Simulation summary

O₄PtSe in I4̄ by hybrid DFT (HSE06) -> calculated smallest direct gap 3.183 eV
AlCl₇Se in P1 by HSE06+D3(BJ) -> calculated smallest direct gap 4.119 eV
InSbSe3 in Cmc21 by HSE06+D3(BJ) -> calculated smallest direct gap 1.401 eV; vs measured: InSbSe3 (Pnma): band gap 0.92 eV (optical measurement)
AgCl₅K₄ in R3̄m by DFT-PBEsol -> calculated smallest direct gap 2.806 eV
HfPt₂S₅Se in P3m1 by DFT (r2SCAN) -> calculated smallest direct gap 1.135 eV
ordered Sr₀.₅Ca₀.₅O in P4/mmm, at 8 GPa by DFT (r2SCAN) -> calculated smallest direct gap 3.763 eV
Ba₂GeO₆Pb in P2₁ by DD-PBE0 -> calculated smallest direct gap 4.291 eV
Pb₅S₃Se₃Zn in R3 by DD-RSH-CAM -> calculated smallest direct gap 2.200 eV
aluminum orthoarsenate in P3₁21, +1.5% biaxial strain in the (0001) plane by TASK -> calculated smallest direct gap 6.606 eV
Ag₃F₇Sn in Cm by mTASK -> calculated smallest direct gap 2.527 eV
BaS₃Sr₂ in Immm by HSEsol -> calculated smallest direct gap 2.658 eV
AlAsGa₂Te₃ in Cm by r2SCAN+SOC -> calculated smallest direct gap 0.323 eV
Ir₄P₄STe₃ in R3, -3% biaxial strain in the (0001) plane by DFT (LDA) -> calculated smallest direct gap 1.500 eV
33R-carborundum, +1.5% biaxial strain in the (0001) plane by hybrid DFT (HSE06) -> calculated smallest direct gap 4.092 eV; vs measured: unstrained SiC (3C, F-43m): smallest direct gap 6.0 eV (298 K)
Al₂CaTe₄ in P4/nbm by hybrid DFT (HSE06) -> calculated smallest direct gap 2.066 eV
Sc2YAl2N5 in R3m by hybrid DFT (HSE06) -> calculated smallest direct gap 2.195 eV, hole mass (harmonic mean over directions) 0.418 m_e, shear modulus (Hill average) 143.3 GPa, Young's modulus (Hill average) 353.2 GPa, elastic constant C11 417.9 GPa, elastic constant C12 138.6 GPa